Computed values

| Compound | Space group | Functional | Remark | Result | experiment |
|---|---|---|---|---|---|
| Ag8Sn | I4/mmm | DFT (r2SCAN) | - | formation energy 0.0 eV per atom | - |
| rock-salt indium(III) nitride | Fm-3m, No. 225 | rSCAN | - | volume 13 Å³ per atom | InN (P63mc): volume 15.39 Å³/atom (diffraction) |
| trigonal Ga5B3N7As | P3m1, No. 156 | DFT-LDA | doubtful: it includes the strain energy of another functional's geometry | formation energy -0.6 eV per atom | - |
| rhombohedral BaSrIrMg | R3m, No. 160 | DFT (r2SCAN) | doubtful | mean Fermi velocity 3.445 10⁵ m/s | - |
| tetragonal RbCdCl2Br | P4/mmm, No. 123 | DFT (r2SCAN) | - | elastic Debye temperature 211.4 K | - |
| rhombohedral NaBrF2 | R-3m, No. 166 | DFT (PBEsol) | - | hole mass (harmonic mean over directions) 1.289 m_e | - |
| hexagonal CsYbS2 | P63/mmc, No. 194 | DFT (PBEsol) | 4f levels left out | shear modulus (Hill average) 28.98 GPa; Young's modulus (Hill average) 72.43 GPa; elastic constant C11 85.56 GPa; elastic constant C12 28.52 GPa; elastic constant C13 27.06 GPa | - |
| tetragonal Al8Sn | I4/mmm, No. 139 | hybrid DFT (HSE06) | - | volume 18 Å³ per atom | - |